First-principles data

orthorhombic La2SnSe5(100) surface (space group Pbam, orthorhombic), 4.0 Å thick | HSE06 | electron affinity (EA): 4.93 eV
cubic TiV2 (space group Fd-3m, cubic), neutral vanadium monovacancy, calculated in a cell of 24 atoms | OFR2 | density of states within about 0.4 eV of the Fermi energy: 1.597 states/eV per atom
monoclinic Mn3FeP2 (space group Pm, monoclinic) | r²SCAN+rVV10 (remark: doubtful: the run may have ended in a false, metastable or unconverged electronic or spin state) | density of states within about 0.4 eV of the Fermi energy: 0.560 states/eV per atom | spin polarisation in the vicinity of the Fermi level: -0.61 %
Au4In2Sb (space group P21/m), neutral Au vacancy (10-fold site), 28-atom cell | rev-vdW-DF2 | density of states within about 0.4 eV of the Fermi energy: 0.402 states/eV per atom
triclinic CaGe2O5, Re replacing Ge (site 1 of 3), 1 out of 8 | PBEsol | substitutional energy: 1.89 eV
Al6C3N2 (space group R-3m), Mn substituting for Al (next to 1 C and 3 N), 1 in 24 | ωB97X | calculated largest energy gap near the Fermi level: 0.897 eV | calculated gap between the highest occupied and lowest unoccupied levels: 0.000 eV | total spin moment per cell: 4 μ_B | largest local spin magnetic moment μ_spin: 4.185 μ_B
Ta3V7Ge6 (space group P-62m), neutral Ta-on-V antisite (5-fold site), 32-atom cell, from the pure elements | MACE-MPA-0 (machine-learned potential) | E_f: -0.22 eV
orthorhombic IrCu2Al4 (space group Cmmm, orthorhombic), Ag replacing Cu, dopant: Ag, 25% | r²SCAN+SOC | density of states within about 0.4 eV of the Fermi energy: 0.215 states/eV per atom
orthorhombic In2Te (space group Cmcm, orthorhombic) | MACE-MPA-0 (machine-learned potential) | cell volume per atom: 32.0 Å³ per atom
orthorhombic ScInZnSe3(110) surface (space group Cmcm, orthorhombic), 11.2 Å thick | optPBE-vdW | VBM depth below vacuum: 5.42 eV
rhombohedral TlO3Cl(11-20) surface (space group R3m, rhombohedral), 11.9 Å thick | HSEsol | calculated lowest direct band-gap energy E_dir: 5.593 eV
monoclinic TbTaO4 (terbium orthotantalate) (space group C2/c, monoclinic) | r2SCAN | heat of formation: -3.51 eV per atom
β-MoSi2 (space group P6222), O substituting for Si, 1 in 18 | PBEsol | calculated gap between the highest occupied and lowest unoccupied levels: 0.000 eV
monoclinic BaSI (space group C2/m, monoclinic) | r²SCAN+D4+SOC (remark: doubtful) | hole eff. mass (directional harmonic avg.): 1.571 m₀
Sc5Co (space group C2/m), (100) surface, 10.1 Å film | r2SCAN | work function φ: 3.17 eV
tetragonal TaRuRhGa(100) surface (space group I-4m2, tetragonal), 4.1 Å thick | HISS (remark: doubtful: it includes the strain energy of another functional's geometry) | γ_surf: 2.69 J/m2
monoclinic Co2AsO4Cl (space group P21/m, monoclinic), Mo replacing As, 1 out of 4 | r²SCAN+rVV10 | calculated largest energy gap near the Fermi level: 0.687 eV | calculated gap between the highest occupied and lowest unoccupied levels: 0.198 eV
Zr3RuFe2 (space group P4/mmm), neutral Ru vacancy, 24-atom cell, from the pure elements | HSE06 (remark: doubtful: it includes the strain energy of another functional's geometry) | E_f: 2.06 eV
monoclinic Pb5HgTe6 (space group C2/m, monoclinic) | PBEsol | cell volume per atom: 32.4 Å³ per atom
Cs2KIrH6 (space group Fm-3m), neutral K-on-Cs antisite, 40-atom cell, from the pure elements | PBEsol | E_f: 0.02 eV
rhombohedral gallium(III) fluoride(10-10) surface, 4.3 Å thick | r2SCAN (remark: doubtful: the cells may differ in a second way, such as a distortion that only some of them made, so their differences needn't come from the stated change) | calculated lowest direct band-gap energy E_dir: 5.735 eV [experiment: bulk GaF3 (R-3c): band gap = 9.8 eV]
orthorhombic Pd2Au5Ag (space group Pbam, orthorhombic), neutral Pd monovacancy, 32-atom supercell, elemental reference states | BEEF-vdW (remark: doubtful: it includes the strain energy of another functional's geometry) | E_f: 0.64 eV
trigonal PtNiCu2Al6 (space group P3m1, trigonal), In replacing Al (site 6 of 6), 1 out of 24 | LDA (remark: doubtful: it includes the strain energy of another functional's geometry) | substitutional energy: 0.76 eV
double perovskite Ba2YOsO6 | PBEsol (remark: not the ground state; doubtful: differences from other cells or methods may come from unequal k-meshes, smearings or other settings) | largest local spin magnetic moment μ_spin: 1.139 μ_B [experiment: ordered moment = 1.65 μB (cubic ordered double perovskite, for Os, 3.5 K, magnetic neutron powder diffraction)]
B1 yttrium(III) nitride, Sr replacing Y, 1 out of 27 | r2SCAN | substitutional energy: 3.76 eV
orthorhombic RuRhAl12 (space group Amm2, orthorhombic), neutral Al monovacancy (next to 9 Al, 1 Rh and 1 Ru), calculated in a cell of 28 atoms | r2SCAN | density of states within about 0.4 eV of the Fermi energy: 0.273 states/eV per atom
CsRb3Li4Si2O8 (space group P1) | SevenNet-0+D3(BJ) (machine-learned potential) | speed of sound (shear waves, polycrystal): 2.486 km/s | Debye characteristic temperature from elastic data: 337.9 K
Ru2NiB2 (space group P4/mbm), neutral Ru vacancy, 40-atom cell | r2SCAN | average outward movement of the atoms coordinating the defect site: -0.034 Å | maximum displacement of a host atom from its unrelaxed position: 0.198 Å
monoclinic La4FeCuCo2Ge8 (space group Cm, monoclinic) | PBEsol | cell volume per atom: 18.9 Å³ per atom
NaGaO2 (space group I-42d), (110) surface, 7.3 Å film | LDA | VBM depth below vacuum: 5.98 eV
NiAs-type niobium(II) sulfide(11-20) surface, 9.8 Å thick | HSE06 (remark: doubtful: it includes the strain energy of another functional's geometry) | γ_surf: 1.17 J/m2
FeGe2 (space group P42/mnm), neutral Ge vacancy, 24-atom cell | PBEsol (remark: doubtful: the moment doesn't fit the electron count, so bands are partly filled on this k-mesh) | total spin moment per cell: 1.333 μ_B | largest local spin magnetic moment μ_spin: 0.826 μ_B